DFT results

Cd6S3Se2Te in Cm was studied in HSE06, where its calculated max. energy gap near E_F equals 1.439 eV and its calculated energy gap between occupied and unoccupied states equals 1.439 eV.
Within HSE06@PBE, the point defect V_Ga[0] in gallium mononitride (36-atom simulation cell) is found to have a calculated max. energy gap near E_F of 1.400 eV, a calculated energy gap between occupied and unoccupied states of 0.478 eV, a net spin magnetisation per cell of 2.995 μB and a largest local magnetic moment (spin contribution) of 0.233 μB. When undoped GaN (hexagonal, P63mc) is measured, the band gap is 3.5 eV (0 K).
A neutral Zn vacancy in ZnTe in I-4m2 (under +1.6% of biaxial strain in the (001) plane, 32-atom cell) was studied in PBEsol, where its calculated max. energy gap near E_F equals 1.161 eV and its calculated energy gap between occupied and unoccupied states equals 0.000 eV. In the lab, undoped ZnTe (F-43m) shows a band gap of 2.26 eV (298 K).
Within PBE, the point defect Mg_Be[0] (site 3 of 3) in MgBe₃O₄ in Cm (32-atom simulation cell) is found to have a calculated max. energy gap near E_F of 5.453 eV and a calculated energy gap between occupied and unoccupied states of 5.453 eV.
Within rSCAN, the point defect Hᵢ[0] in rutile-type silicon(IV) oxide (24-atom simulation cell) is found to have a calculated max. energy gap near E_F of 6.328 eV and a calculated energy gap between occupied and unoccupied states of 0.000 eV. Experimentally, undoped SiO2 (P42/mnm) has an optical gap of 8.75 eV (single crystal, 290 K, optical absorption threshold).
Ga substituting for Al in Sc2AlN3 in P21/m (1 in 4) was studied in r2SCAN, where its calculated max. energy gap near E_F equals 0.931 eV and its calculated energy gap between occupied and unoccupied states equals 0.931 eV.
Within LDA, ZnInAlO₄ in Imma is found to have a calculated max. energy gap near E_F of 2.152 eV and a calculated energy gap between occupied and unoccupied states of 2.152 eV.
Within HSE06, Cl substituting for Se (6-fold site) in a sheet of Bi2Se3 (under +1% of biaxial strain in its plane, 8.33% Cl) is found to have a calculated max. energy gap near E_F of 1.036 eV and a calculated energy gap between occupied and unoccupied states of 0.000 eV.
Within HSE06, the point defect Sᵢ[0] in ordered HfS₁.₅Se₀.₅ in P3m1 (24-atom simulation cell) is found to have a calculated max. energy gap near E_F of 1.436 eV and a calculated energy gap between occupied and unoccupied states of 1.436 eV.
Within r2SCAN, Be₄TeO₇ in F-43m is found to have a calculated max. energy gap near E_F of 2.444 eV and a calculated energy gap between occupied and unoccupied states of 1.907 eV.
A neutral Li interstitial in Ge3Si in P3m1 (36-atom cell) was studied in rSCAN, where its calculated max. energy gap near E_F equals 0.227 eV and its calculated energy gap between occupied and unoccupied states equals 0.000 eV.
alpha-PbO2-type germanium(IV) oxide was studied in HSE06@PBE, where its calculated max. energy gap near E_F equals 3.626 eV and its calculated energy gap between occupied and unoccupied states equals 3.626 eV. As measured, GeO2 (rutile, P42/mnm) has a band gap of 4.68 eV (10 K, optical absorption).
Within HSE06@PBE, the point defect V_S[0] in ordered GaSe₀.₅S₀.₅ in P-6m2 (32-atom simulation cell) is found to have a calculated max. energy gap near E_F of 0.780 eV and a calculated energy gap between occupied and unoccupied states of 0.780 eV.
K2PtS2 in C2/m was studied in PBE, where its calculated max. energy gap near E_F equals 1.252 eV and its calculated energy gap between occupied and unoccupied states equals 1.252 eV.
Within HSE06, the point defect Zn_In (site 2 of 4) in ordered In₀.₅Ga₀.₅S₀.₁₂₅Se₀.₈₇₅ in P3m1 (doped with 25% zinc) is found to have a calculated max. energy gap near E_F of 0.720 eV and a calculated energy gap between occupied and unoccupied states of 0.000 eV.
Ce substituting for Ge in beta-Ge3N4 in P63/m (1 in 12) was studied in LDA, where its calculated max. energy gap near E_F equals 1.375 eV and its calculated energy gap between occupied and unoccupied states equals 1.375 eV.
The point defect Taᵢ[0] in ditantalum pentoxide in Cmmm (28-atom simulation cell) was studied in r2SCAN, where its calculated max. energy gap near E_F equals 2.062 eV and its calculated energy gap between occupied and unoccupied states equals 0.000 eV. In the lab, undoped Ta2O5 (phase not stated) shows a band gap of 4.2 eV (300 K).
Within rSCAN, the point defect Ge_Si[0] (site 2 of 5) in ordered Ge₀.₅Si₂.₅N₄ in Pm (28-atom simulation cell) is found to have a calculated max. energy gap near E_F of 4.694 eV and a calculated energy gap between occupied and unoccupied states of 4.694 eV.
Within PBE+D3(BJ), the point defect Cuᵢ[0] in rock-salt rubidium hydride in Fm-3m (32-atom simulation cell) is found to have a calculated max. energy gap near E_F of 1.798 eV and a calculated energy gap between occupied and unoccupied states of 0.000 eV. As measured, undoped RbH (Fm-3m) has an optical gap of 4.91 eV (at an unstated temperature, by optical transmission).
wurtzite gallium monophosphide in P6₃mc (-1.5% biaxial strain in the (0001) plane) was studied in PBE0@PBE, where its calculated max. energy gap near E_F equals 2.742 eV and its calculated energy gap between occupied and unoccupied states equals 2.742 eV. As measured, GaP (P63mc) has a band gap of 2.19 eV (nanostructure, film, 10 K, photoluminescence excitation).
The point defect Zn_Te[0] in ordered ZnS₀.₅Te₀.₅ in R3m (28-atom simulation cell) was studied in HSE06@PBE (remark: doubtful), where its calculated max. energy gap near E_F equals 0.927 eV. As measured, undoped ZnS0.5Te0.5 (alloy) has a band gap of 2.36 eV.
Within HSEsol, La5YO9 in Cm is found to have a calculated max. energy gap near E_F of 5.295 eV and a calculated energy gap between occupied and unoccupied states of 5.295 eV.
Within HSE06@PBE, the point defect Ga_In[0] in ordered In₀.₅GaAl₀.₅O₃ in R3 (40-atom simulation cell) is found to have a calculated max. energy gap near E_F of 4.264 eV and a calculated energy gap between occupied and unoccupied states of 4.264 eV.
Within r2SCAN0, ordered InP₀.₅As₀.₅ in R3m (+3% biaxial epitaxial strain on (0001), i.e. {111} referred to the cubic parent cell) is found to have a calculated max. energy gap near E_F of 1.326 eV and a calculated energy gap between occupied and unoccupied states of 1.326 eV.